Calculated properties

crystal; space group; system; lab value; theory; remark; result
AlBAs2; P-4m2, tetragonal; -; -; PBEsol; -; "calculated widest gap in the density of states around EF 0.296 eV; calculated HOMO-LUMO energy gap ΔEHL 0.296 eV"
wurtzite GaAs; P63mc; (10-10) surface, 10.6 Å film; GaAs (cubic, F-43m): electron affinity = 4.07 eV; LDA; -; conduction band minimum below the vacuum level 4.40 eV
palladium; -; (111)-oriented slab, approx. thickness 11 Å, Au instead of the outermost Pd; -; LDA; -; near-Fermi-level density of states (DOS, window half-width ≈ 0.2 eV) 1.220 states/eV per atom
CuAl2O2S2; Imma, orthorhombic; As_S, sublattice concentration 1/8; -; PBEsol; -; near-Fermi-level density of states (DOS, window half-width ≈ 0.4 eV) 0.260 states/eV per atom
WMo2C3; P-6m2, hexagonal; Cr_W, sublattice concentration 1/4; -; LDA; -; "length of lattice vector a 2.864 angstrom; c-axis length 8.346 angstrom; average of the 6 shortest interatomic distances from the doping site 2.125 angstrom; ΔV/V (per-atom volumes) -1.634 %"
Li2TaNbO6; R-3, rhombohedral; -; -; PBE; -; average volume per atom 10.9 A^3/atom
Ge4S2TeSe; Pc, monoclinic; -; -; LDA; -; calculated VBM–CBM gap 0.56 eV
Mg4ZnO5 (100) surface; C2/m, monoclinic; d_slab = 8.6 Å; -; r²SCAN; -; ionization energy 4.46 eV
NaCu4S2O2; P3m1, trigonal; -; -; WC; doubtful: it includes the strain energy of another functional's geometry; enthalpy of formation -0.39 eV per atom
Y2Sc3N5 (010) surface; Immm, orthorhombic; d_slab = 9.4 Å; -; PBEsol; doubtful: it includes the strain energy of another functional's geometry; E_surf 1.26 J/m^2
BaSrHf2O6; I-42m; -; -; PBEsol; -; "elastic stiffness c33 358.4 GPa; elastic stiffness c44 93.20 GPa; VRH Poisson's ratio 0.242; longitudinal wave speed cL in a polycrystal 6.075 km/s; polycrystalline shear wave velocity 3.542 km/s; ΘD (elastic) 485.8 K"
SiO2; -; (100) film, about 8 Å thick, with Se for the outermost O; -; PBEsol+D3(BJ); doubtful; near-Fermi-level density of states (DOS, window half-width ≈ 0.2 eV) 0.090 states/eV per atom
bismuth telluride; R-3m, rhombohedral; 2D sheet, 3 ML; Bi2Te3 (R-3m): ionisation energy = 5.3 eV (photoemission threshold); r2SCAN+D4; -; ionization energy 5.01 eV
Sc2Ge2Se3S2; P-3m1, trigonal; -; -; PET-OMat-S (machine-learned potential); doubtful: it includes the strain energy of another functional's geometry; enthalpy of formation -1.01 eV per atom
CoTi; Pm-3m, cubic; -; C44 = 68 GPa (rectangular parallelepiped resonance), Debye temperature = 400 K (from elastic constants, quoted from Siethoff); PBEsol; -; "elastic stiffness c44 65.63 GPa; highest spin magnetic moment among all atomic sites 0.641 μB; VRH Poisson's ratio 0.366; longitudinal wave speed cL in a polycrystal 5.958 km/s; polycrystalline shear wave velocity 2.736 km/s; ΘD (elastic) 394.1 K"
GaIn4Sb5; Imm2, orthorhombic; -; -; r2SCAN+D3(BJ); doubtful: it includes the strain energy of another functional's geometry; enthalpy of formation -0.21 eV per atom